DFT (PBEsol) gives Pb3SeTe2 [C2/m, #12] (atomic ordering with C2/m symmetry) a total-energy difference E − E(ordered Immm) of -4.530 meV atom⁻¹. DFT (PBE) gives In2GeSnO7 [Cm, #8] an electron band mass of 0.20 m_0. Stillinger-Weber (force field) gives a two-dimensional crystal of W2MoTe2SSe3 (biaxially strained in plane by +1.5%) a strain energy of 5.731 meV atom⁻¹ and an average in-plane stress (tensile positive) of 1.820 N/m. DFT (PBEsol) gives CePd2Ga2 [P4/nmm, #129] ((110) plane strained biaxially by +1.5%) a lattice parameter a of 4.178 Å, a c-axis lattice parameter of 10.61 Å, a theoretical density of 8.838 g/cm³, an average nearest-neighbour interatomic distance of 2.622 Å, a shortest Pd nearest-neighbour distance of 2.473 Å and a distance from Pd to its farthest first-shell neighbor of 2.538 Å. Measurements on unstrained CePd2Ga2 (P4/nmm) find a = 4.425, c = 9.845 Å (polycrystal, 295 K, powder XRD). PW91 predicts that B2 platinum manganese has a magnetic moment of 0.00 μB/atom. DFT (PBEsol) gives bismuth (Bi) [P63/mmc, #194] a volume per atom of 30.0 A^3/atom. In experiments on Bi (R-3m), the volume is 35.38 Å³/atom (diffraction). DFT (PBEsol) predicts that AuCdPb8 [C222, #21] (lattice parameters set to AuCdSn8 values) (remark: doubtful) has a density of states within about 0.2 eV of the Fermi energy of 0.328 states/eV per atom. PBE+D3(BJ) predicts that epsilon-gallium selenide has a volume per atom of 24.6 A^3/atom. Experiment gives it a volume of 24.14 Å³/atom (diffraction). PBE+D3(BJ) gives ordered GaSe0.75S0.25 [P3m1, #156] a formation energy per atom of -0.60 eV/atom. WC gives CoNi3 [I4/mmm, #139] (ε_[001] = +3%, uniaxial) a density of states within about 0.2 eV of the Fermi energy of 1.259 states/eV per atom, a mean Fermi velocity ⟨v_F⟩ of 2.660 10⁵ m/s, a spin polarization around the Fermi energy of -74.29 % and a highest spin moment of any atom of 1.689 Bohr magnetons. In the lab, unstrained CoNi3 (alloy, Fm-3m) shows an ordered moment of 1.9 μB (for Co, neutron diffuse scattering). DFT (PBEsol) gives NiCuAl2 [P4/mmm, #123] (ε = +3% along [001], all other strain components zero) a density of states within about 0.2 eV of the Fermi energy of 0.229 states/eV per atom, a mean Fermi velocity ⟨v_F⟩ of 9.132 10⁵ m/s, a strain energy of 5.581 meV atom⁻¹ and an axial stress under uniaxial loading (tensile positive) of 4.862 GPa. PET-MAD-S 1.6+D3(BJ) (machine-learned potential) gives Ga4TeSeS2 [P3m1] (-1% biaxial strain in the (0001) plane) a volume per atom of 23.9 A^3/atom.